Volume: theory against experiment

C6N16 (P63/m): calculated: DFT-r2SCAN 12.95 Å³/atom; r2SCAN+rVV10 11.96 Å³/atom | measured: 12.27 Å³/atom (190 K, diffraction)
CsSCN (Pnma): calculated: DFT-HSE06 28.1 Å³/atom; DFT-PBE 28.66 Å³/atom; DFT-PBEsol 25.61 Å³/atom; PBE0 28 Å³/atom; DFT-r2SCAN 26.7 Å³/atom | measured: 26.31 Å³/atom (diffraction)
C6H8Mn3O10P2 (P21/c): calculated: r2SCAN+rVV10 11.57 Å³/atom | measured: 11.73 Å³/atom (293 K, diffraction)
C5HN9O4 (P21/c): calculated: r2SCAN+rVV10 11.55 Å³/atom | measured: 12.03 Å³/atom (100 K, diffraction)